Calculated properties

TaNbFe2Ni4 (P4/mmm) (1 + 1 superlattice) was studied in PET-OMat-S (machine-learned potential), where its V/N equals 12.3 Å³ per atom.
CuMoNb2 (P4/mmm, No. 123) was studied in PBEsol, where its V/N equals 15.5 Å³ per atom.
Within SevenNet-0 (machine-learned potential), Zn2MgCaO2S2 (P3m1, No. 156) (2/2 SL) is found to have a V/N of 16.5 Å³ per atom.
Mo8NbTa (P4/m, No. 83) (1/1 SL) was studied in SevenNet-0 (machine-learned potential), where its V/N equals 16.4 Å³ per atom.
Sn4Ir (Ccce, No. 68) was studied in PET-MAD-S 1.6 (machine-learned potential), where its V/N equals 23.2 Å³ per atom. As measured, Sn4Ir (I41/acd) has a volume of 22.66 Å³/atom (diffraction).
Within HSE06, FeCu3S4 (P-43m, No. 215) is found to have a V/N of 19.8 Å³ per atom.
Cd2SiGeN4 (P2221, No. 17) (2/2 SL) was studied in HSE06, where its V/N equals 12.4 Å³ per atom.
Within HSE06+D3, Pt2TiSe6 (R-3, No. 148) is found to have a V/N of 22.2 Å³ per atom.